{"compound": "tetragonal CsSr₂Cl₅", "space_group": "I4/mcm, no. 140", "method": "HSE06 hybrid DFT", "computed least direct gap [eV]": 6.82}
{"compound": "monoclinic LiBO₂", "space_group": "P2₁/c, no. 14", "method": "HSE06 hybrid DFT", "computed least direct gap [eV]": 7.43, "expt.": "optical gap 7.56 eV (vacuum-UV transmission cutoff)"}
{"compound": "monoclinic Cs₂SiS₃", "space_group": "C2/m, no. 12", "method": "HSE06 hybrid DFT", "computed least direct gap [eV]": 4.10}
{"compound": "monoclinic MnCrSe₂", "space_group": "C2/m, no. 12", "method": "HSE06 hybrid DFT", "computed least direct gap [eV]": 1.80}
{"compound": "AlSiCN", "space_group": "P3m1", "method": "HSE06 hybrid DFT", "computed least direct gap [eV]": 3.49}
{"compound": "cubic LiTiPtIn", "space_group": "F4̄3m, no. 216", "method": "optB86b-vdW", "computed least direct gap [eV]": 1.35}
{"compound": "Tl2HgF8", "space_group": "Cm", "method": "DFT (PBEsol)", "computed least direct gap [eV]": 1.47}
{"compound": "monoclinic La₂CrVO₆", "space_group": "P2₁/c, no. 14", "method": "HSE06 hybrid DFT", "computed least direct gap [eV]": 2.76, "density [g/cm³]": 6.66}
{"compound": "monoclinic Ti₅Sn₂S₁₂", "space_group": "P2/m, no. 10", "method": "HSE06 hybrid DFT", "computed least direct gap [eV]": 0.87}
{"compound": "triclinic FeCrO₃(PO₄)", "space_group": "P1, no. 1", "method": "r2SCANh", "computed least direct gap [eV]": 2.90, "density [g/cm³]": 3.36}
{"compound": "orthorhombic SnIF", "space_group": "Pnma, no. 62", "method": "HSE06 hybrid DFT", "computed least direct gap [eV]": 3.38}
{"compound": "tetragonal Tl₅Te₂I", "space_group": "I4/mcm, no. 140", "method": "HSE06 hybrid DFT", "computed least direct gap [eV]": 0.71}
{"compound": "rhombohedral Mn₂FeMoO₆", "space_group": "R3, no. 146", "method": "HSE06 hybrid DFT", "computed least direct gap [eV]": 1.08}
{"compound": "BeBrF", "space_group": "Cmc21", "method": "HSE06 hybrid DFT", "computed least direct gap [eV]": 7.04, "density [g/cm³]": 2.68, "energy above competing phases [meV/atom]": 14}
{"compound": "orthorhombic BiSeI", "space_group": "Pnma, no. 62", "method": "HSE06 hybrid DFT", "computed least direct gap [eV]": 2.19, "expt.": "BiSeI (Pnma): smallest direct gap 1.39 eV (film, room-temperature photoluminescence peak)"}
{"compound": "LiRuP3", "space_group": "P63/mmc", "method": "HSE06 hybrid DFT", "computed least direct gap [eV]": 0.85}
{"compound": "orthorhombic Na₂HgF₄", "space_group": "Cmmm, no. 65", "method": "HSE06 hybrid DFT", "computed least direct gap [eV]": 4.27, "density [g/cm³]": 4.77, "energy above competing phases [meV/atom]": 51}
{"compound": "NaBa2InO2(O2)2", "space_group": "C2", "method": "HSE06 hybrid DFT", "computed least direct gap [eV]": 4.11}
{"compound": "monoclinic I₂O₅", "space_group": "P2₁/c, no. 14", "method": "r2SCAN+rVV10", "computed least direct gap [eV]": 3.26}
{"compound": "orthorhombic KNiCl₃", "space_group": "Imma, no. 74", "method": "HSE06 hybrid DFT", "computed least direct gap [eV]": 3.66}
{"compound": "tetragonal CaMgIrH₅", "space_group": "P4/nmm, no. 129", "method": "HSE06 hybrid DFT", "computed least direct gap [eV]": 2.22}
{"compound": "trigonal Ga₄B₉N₉S₄", "space_group": "P3m1, no. 156", "method": "HSE06 hybrid DFT", "computed least direct gap [eV]": 2.65}
{"compound": "tetragonal CaInAlTe₄", "space_group": "I4̄, no. 82", "method": "HSEsol", "computed least direct gap [eV]": 2.94, "density [g/cm³]": 4.68, "energy above competing phases [meV/atom]": 67}
{"compound": "AsSeS", "space_group": "P3121", "method": "r2SCAN meta-GGA", "computed least direct gap [eV]": 2.04}